LDA+SOC run on B2 NiAl finished: theoretical bandgap = 0.0 eV; vs experimental value: band gap = 0 eV (CsCl structure, metallic, no gap)
GW (G₀W₀@PBE) run on Si [C2/m, #12] finished: theoretical bandgap = 0.7 eV; vs experimental value: Si (Fd-3m): band gap = 1.12 eV (298 K)
LDA run on BiCl [C2/m, #12] finished: theoretical bandgap = 0.2 eV
PBE+D3(BJ) run on CsI3 [I4/mmm, #139] finished: theoretical bandgap = 0.0 eV; vs experimental value: CsI3 (Pnma): band gap = 1.79 eV (single crystal)
PBEsol run on AlInN2 [R3m, #160], +2% biaxial strain in the (0001) plane finished: theoretical bandgap = 0.8 eV; vs experimental value: Al0.5In0.5N (alloy, wurtzite, P63mc): optical gap = 2.56 eV (film, sputtered on sapphire, degenerate n-type 10^20-10^21 cm-3, Burstein-Moss shifted)
PBEsol run on Li2TaNbO6 [C2, #5], +1% uniaxial strain along [001], other dimensions held finished: theoretical bandgap = 3.8 eV
PBE run on VWSi2 [Pmmm, #47] finished: theoretical bandgap = 0.0 eV
WC run on Ti3AlB [Pm-3m, #221] finished: theoretical bandgap = 0.0 eV
GW (G₀W₀@PBE) run on LaAlO3 [P3m1] finished: theoretical bandgap = 3.2 eV; vs experimental value: LaAlO3 (perovskite): band gap = 5.6 eV (d-state bandgap)
HSE06@PBE run on NaC [I41/acd, #142] finished: theoretical bandgap = 4.6 eV
HSE06@PBE run on Na5AuSb2 [R-3m] finished: theoretical bandgap = 0.8 eV
HSE06@PBE run on InGa2AlS6 [Cm, #8] finished: theoretical bandgap = 1.9 eV
GW (G₀W₀@LDA) run on SnSi3 [P-4m2, #115], +3% biaxial strain in the (001) plane finished: theoretical bandgap = 0.5 eV
BLYP run on WPbSi2O8 [Pm, #6] finished: theoretical bandgap = 0.5 eV
PBE run on MnNiTi2O6 [R3] (remark: not the ground state) finished: theoretical bandgap = 0.3 eV
PBE0@PBE run on zincblende SiGe [F-43m, #216], -0.75% biaxial strain in the (001) plane finished: theoretical bandgap = 1.6 eV; vs experimental value: Si0.5Ge0.5 (alloy, amorphous): optical gap = 1.43 eV (film, hydrogenated a-Si,Ge:H, about 50 at.% Ge, magnetron sputtered, Tauc plot)
revTPSS run on rhombohedral LaGaO3 [R-3c, #167], +2.4% biaxial strain in the (0001) plane finished: theoretical bandgap = 3.0 eV; vs experimental value: unstrained LaGaO3 (Pnma): band gap = 4.4 eV
PBE0 run on Pb2SnTiO6 [P4/mmm, #123] (remark: doubtful: the step to a band edge, which was taken from another method's bands, may not hold here) finished: theoretical bandgap = 3.8 eV
PBE run on Na3SI [R3m] finished: theoretical bandgap = 2.5 eV
MS2 run on Cd3ZnSe4 [Pm, #6] finished: theoretical bandgap = 1.0 eV
PBE run on NaLiB2F8 [Amm2, #38] finished: theoretical bandgap = 8.2 eV
HSE06 run on Ga3AlN4 [P3m1, #156] finished: theoretical bandgap = 3.4 eV; vs experimental value: Ga3AlN4 (alloy, P63mc): band gap = 3.95 eV (film, 106 nm, 300 K, spectroscopic ellipsometry)
WC run on Au4SSe [Amm2, #38] finished: theoretical bandgap = 0.0 eV
PBE run on LaFeAl2O6 [P4/mmm] finished: theoretical bandgap = 0.0 eV